Computed values

DFT-HSE06 run on U2PN2 (I4/mmm) (remark: doubtful: differences from other cells or methods may come from unequal k-meshes, smearings or other settings) finished: maximum spin magnetic moment on a single atom = 1.195 μ_B; vs experiment: U2PN2 (P-3m1): ordered moment = 1.7 μB (for U, 4.2 K)
rVV10 run on C8O4Te2 (Pca21) finished: conduction-band effective mass = 1.92 m0
DFT-PBEsol run on Hg2Ge2PAs3 (C2), biaxially strained by +0.5% in the (001) plane finished: strain energy = 0.406 meV per atom, average of the two in-plane principal stresses (tension taken as positive) = 0.603 GPa
PBEsol+DMFT run on stannite CuMn2InSe4 finished: calculated E_gap = 1.04 eV
MACE-MPA-0 (machine-learned potential) run on InGa3As3Sb (R3m) finished: enthalpy of formation = -0.22 eV atom⁻¹
PET-OMat-S (machine-learned potential) run on Au8Cd3 (C2/m), fixed Au8Ag3 cell finished: isotropic shear modulus μ (Hill approximation) = 22.41 GPa, polycrystalline Young's modulus (Hill) = 63.78 GPa, Poisson's ratio from the Hill-averaged bulk and shear moduli = 0.423, polycrystalline longitudinal sound velocity = 3.221 km/s, transverse acoustic velocity vT in polycrystalline form = 1.179 km/s, Debye temperature from elastic constants = 152.3 K
DFT-r2SCAN run on Sc6TeSe (Amm2), biaxially strained by +3% in the (001) plane finished: a = 9.014 angstrom, b-axis length = 3.795 angstrom, lattice parameter c = 10.95 angstrom, volumetric mass density = 4.221 g/cm^3, average nearest-neighbour interatomic distance = 2.888 angstrom, shortest Sc–X distance (X in the first shell) = 2.817 angstrom
DFT (LDA) run on α-caesium lead iodide finished: direction-averaged hole mass mh (harmonic mean) = 0.083 m0
DFT-r2SCAN run on HfNi2Si2 (I4/mmm), uniaxially strained by -1.5% along [100] finished: DOS near EF (about ±0.2 eV) = 0.503 states/eV per atom, strain energy = 1.774 meV per atom, applied uniaxial stress (σ > 0 for tension) = -2.715 GPa
DFT-PBEsol run on Sr4SO3 (P-43m) (remark: without LO-TO splitting) finished: maximum zone-center phonon frequency (no LO-TO splitting) = 370 cm⁻¹
DFT-r2SCAN run on KLi3S2 (R-3m) finished: conduction-band effective mass = 0.45 m0
r²SCAN+rVV10 run on BiFeO3 (P4mm), +2.4% uniaxial strain along [110], other dimensions held finished: maximum spin magnetic moment on a single atom = 3.946 μ_B, strain energy = 5.215 meV per atom, applied uniaxial stress (σ > 0 for tension) = 5.673 GPa; vs experiment: BiFeO3 (R3c): ordered moment = 3.9 μB (for Fe, give or take 0.2, including the spin that spreads onto neighbouring oxygen, at 5 K, by inelastic neutron scattering, on a single crystal)
DFT-r2SCAN run on Ti2Co3Ni2Al3 (P4mm), +4.5% uniaxial strain along [100] finished: total magnetic moment per atom = 0.31 μB/atom
r²SCAN+D4 run on C12H16Cl2AuN4O2 (P-1) (remark: doubtful: the average over energy may be far from the value at the Fermi level itself, and can even change the other way) finished: DOS near EF (about ±0.4 eV) = 0.074 states/eV per atom
PBEsol+U run on rubidium manganese trichloride (RbMnCl3) (P4/mbm), parallel spins finished: maximum spin magnetic moment on a single atom = 4.609 μ_B; vs experiment: RbMnCl3 (phase not stated): ordered moment = 3.9 μB (for Mn, 4.2 K, from (100)+(003)+(101) magnetic lines, neutron diffraction)
DFT-PBEsol run on Sc3Pt2In (P4/mmm) finished: mean atomic volume = 18.9 A^3/atom